Calculated properties

Calculations on Cu2SiTe3 in No. 9 with HSE06 yield a computed energy band gap of 1.0 eV. With r²SCAN+D3, we obtain for Lu3BS6 in No. 36 a computed smallest valence-to-conduction band separation at the same k-point of 2.42 eV. Calculations on Zn5(NH3)2(NO3)2(OH)8(100) in No. 12 with r²SCAN+rVV10 yield an ionization energy of 6.9 eV. Calculations on CuAlGeSiAs4 in No. 82 with HSE06 yield a computed smallest valence-to-conduction band separation at the same k-point of 1.52 eV, a volumetric mass density of 4.70 g/cm³ and an E_hull (compound itself excluded from the hull) of 1 meV atom⁻¹. With r2SCAN, we obtain for YScH2O2 in No. 115 (temperature: 300) a r2SCAN BTE lattice thermal conductivity along c at 300 K of 9.60 W/m·K. Calculations on BiTe2 in No. 12 with r²SCAN+rVV10 yield an atomic volume of 35 Å³ per atom. Calculations on Ga3AlAs4 in I-42m with r²SCAN+rVV10 yield a rigidity modulus of 47 GPa and an elastic modulus (E) of 116 GPa. With Boltzmann equation in r²SCAN, with Co's mass set to 65.4, we obtain for Be3CoSe4 in P-43m (temperature: 300, mass of: Co, mass: 65.4) a mean relative phonon linewidth at 300 K (BTE, r2SCAN, one element's mass changed) of 0.38 %, an off-diagonal share of the phonon thermal conductivity at 300 K from r2SCAN Boltzmann transport with one atomic species assigned a different mass of 0.61 %, a four-phonon contribution to the total scattering rate of heat-carrying phonons at 300 K with one element's mass modified (BTE, r2SCAN) of 5.9 % and a mean free path above which phonons carry half of the heat at 300 K (Boltzmann transport equation, r²SCAN, altered mass for one element) of 143.0 nm. Calculations on Ba2FeWO6 in No. 139 (temperature: 300) with HSE06 (remark: without scattering by spins, k-mesh untested) yield a κph at 300 K along the most thermally conductive direction, from the BTE at the HSE06 level of 4.82 W/m·K, an average isotopically pure lattice thermal conductivity at 300 K (BTE, HSE06) of 4.28 W/m·K, a 300 K lattice thermal conductivity (LTC) along a from the Peierls–Boltzmann equation using HSE06 of 3.99 W/m·K, a HSE06 phonon thermal conductivity in the b direction at 300 K from Boltzmann transport theory of 3.99 W/m·K and a κL along c at 300 K (HSE06, phonon BTE) of 4.82 W/m·K. With r2SCAN, we obtain for TiNb in No. 65 an atomic volume of 18 Å³ per atom. Calculations on CuSeF in No. 2 with r2SCAN yield a volumetric mass density of 5.56 g/cm³, an E_hull (compound itself excluded from the hull) of 55 meV atom⁻¹, a cohesive energy Ec of 3.35 eV per atom and a density of states at the Fermi level of 0.22 per eV per atom. Calculations on Sc3Ti5C8 in R-3m with r2SCAN yield a logarithmic average phonon frequency ω_log of 47.0 meV, a defect-free London length λL with the r2SCAN functional of 40 nm, an intrinsic coherence length ξ0 from r²SCAN of 1543 nm and a λep⟨(ħω)²⟩ with the r²SCAN functional of 1049 meV². With HSE06, we obtain for Bi12SiO20 in I-4 an atomic volume of 16 Å³ per atom. In experiments on Bi12SiO20 (I23), the volume is 15.63 Å³/atom (diffraction). With HSE06, we obtain for MgAlAsSe in No. 25 an atomic volume of 25 Å³ per atom. Calculations on BaReOsB2 in I-4m2 with r2SCAN yield a volumetric mass density of 9.50 g/cm³, an E_hull (compound itself excluded from the hull) of 99 meV atom⁻¹, a cohesive energy Ec of 6.20 eV per atom and a density of states at the Fermi level of 0.45 per eV per atom. Calculations on CaZn2Ge2 in I4/mmm with r2SCAN yield an atomic volume of 19 Å³ per atom. As measured, it has a volume of 19.23 Å³/atom (diffraction).